Calculated properties

Calculations on Zr4SiC (Imma) (-0.8% biaxial strain in the (001) plane) with GGA-PBEsol yield a density of states within about 0.4 eV of the Fermi level of 0.666 states/eV per atom, an energy relative to the unstrained cell of 0.972 meV/atom and a mean in-plane stress, positive in tension of -0.879 GPa.
Calculations on Co3 O6 Pd2 Pt1 (#12) with PW91 yield a density of states within about 0.4 eV of the Fermi level of 0.367 states/eV per atom.
Calculations on C3 Hf2 Ti1 (#10) (ε_biax = -2.4% in the (001) plane) with GGA-PBEsol yield a density of states within about 0.4 eV of the Fermi level of 0.147 states/eV per atom and a mean in-plane stress, positive in tension of -14.18 GPa.
Calculations on TiMo2VTe8 (Pm) (-3.6% biaxial strain in the (001) plane, other dimensions held) with PBE+D3(BJ) yield a density of states within about 0.4 eV of the Fermi level of 0.480 states/eV per atom and a mean in-plane stress, positive in tension of -6.841 GPa.
Calculations on Hf3 N6 Nb2 Zr1 (#156) (+2.4% biaxial (0001) strain at constant perpendicular cell length) with optB88-vdW yield a density of states within about 0.4 eV of the Fermi level of 0.393 states/eV per atom.
With GGA-PBE, we obtain for Co3 Ni1 Si8 (#139) (ε_biax = -2% in the (001) plane) a density of states within about 0.4 eV of the Fermi level of 0.265 states/eV per atom, an energy relative to the unstrained cell of 6.976 meV/atom and a mean in-plane stress, positive in tension of -4.123 GPa.
Calculations on ordered Hf0.2Zr0.8Se2 (#166) with r2SCAN meta-GGA yield a density of states within about 0.4 eV of the Fermi level of 0.249 states/eV per atom.
Calculations on ordered Hf0.5Zr0.5N (#187) (P-6m2-ordered, unlike-pair fraction 50%) with GGA-PBE yield a density of states within about 0.4 eV of the Fermi level of 0.243 states/eV per atom.
With r2SCAN meta-GGA, we obtain for S1 Se6 Te1 Ti4 (#156) a density of states within about 0.4 eV of the Fermi level of 0.292 states/eV per atom.
Calculations on Ru2RhAl3 (Pmmm) with GGA-PBE (remark: doubtful) yield a density of states within about 0.4 eV of the Fermi level of 0.544 states/eV per atom.
With optB86b-vdW, we obtain for Ba3Au2O6 (I4/mmm) a density of states within about 0.4 eV of the Fermi level of 0.438 states/eV per atom.
Calculations on Co1 Fe2 Mn1 Ni8 (#25) (uniaxial strain ε = -1.2% along [010]) with RPBE yield a density of states within about 0.4 eV of the Fermi level of 0.793 states/eV per atom, a spin polarisation near the Fermi level of -41.96 % and a largest spin moment on one atom of 3.376 μB.
Calculations on TaWN2 (Pmm2) (Pmm2 order with 17% unlike pairs) with optB86b-vdW yield a density of states within about 0.4 eV of the Fermi level of 0.334 states/eV per atom.
Calculations on CdPbAs2 (Aem2) with GGA-PBEsol yield a density of states within about 0.4 eV of the Fermi level of 0.180 states/eV per atom.
Calculations on Co2 Ni1 P2 Rh1 (#189) (uniaxial strain ε = -1% along [0001]) with GGA-PBE (remark: doubtful) yield a density of states within about 0.4 eV of the Fermi level of 0.797 states/eV per atom and a spin polarisation near the Fermi level of -39.14 %.
With GGA-PBE, we obtain for Fe2 Ge1 O4 (#227) (uniaxial strain ε = -0.8% along [111]) a density of states within about 0.4 eV of the Fermi level of 0.486 states/eV per atom, a spin polarisation near the Fermi level of -98.95 %, a largest spin moment on one atom of 3.583 μB, an energy relative to the unstrained cell of 0.257 meV/atom and a uniaxial stress, positive in tension of -0.885 GPa. When unstrained Fe2 Ge1 O4 (Fd-3m) is measured, the ordered moment is 4.05 μB (for Fe, 1.8 K, neutron powder diffraction).
With MS2, we obtain for C3 Mo1 N3 Nb5 (#156) a density of states within about 0.4 eV of the Fermi level of 0.424 states/eV per atom.
With GGA-PBE, we obtain for Hf2 N6 Ti1 Zr3 (#8) (ε_biax = +1% in the (001) plane) a density of states within about 0.4 eV of the Fermi level of 0.351 states/eV per atom.
Calculations on Co10 Ir1 Ni1 (#156) with r2SCAN meta-GGA yield a density of states within about 0.4 eV of the Fermi level of 0.819 states/eV per atom, a spin polarisation near the Fermi level of -62.85 % and a largest spin moment on one atom of 2.029 μB.
With vdW-DF, we obtain for MoP (P63/mmc) a density of states within about 0.4 eV of the Fermi level of 0.445 states/eV per atom.
Calculations on Mo3 S7 Ta1 Te1 (#8) with DFT-LDA yield a density of states within about 0.4 eV of the Fermi level of 0.246 states/eV per atom.
With GGA-PBE, we obtain for Hf1 Nb1 S8 Zr2 (#21) (remark: doubtful) a density of states within about 0.4 eV of the Fermi level of 0.326 states/eV per atom.
Calculations on Hf1 Si4 Ta1 W2 (#6) with GGA-PBEsol yield a density of states within about 0.4 eV of the Fermi level of 0.489 states/eV per atom.
With GGA-PBEsol, we obtain for Fe5 Si3 (#193) (ε_biax = -1.2% in the (0001) plane) a density of states within about 0.4 eV of the Fermi level of 0.881 states/eV per atom, a spin polarisation near the Fermi level of -29.95 %, a largest spin moment on one atom of 1.617 μB, an energy relative to the unstrained cell of 4.461 meV/atom and a mean in-plane stress, positive in tension of -5.568 GPa. Experimentally, unstrained Fe5 Si3 (D8_8 (Mn5Si3 type), P63/mcm) has an ordered moment of 1.05 μB (for Fe, 0 K, 4d site).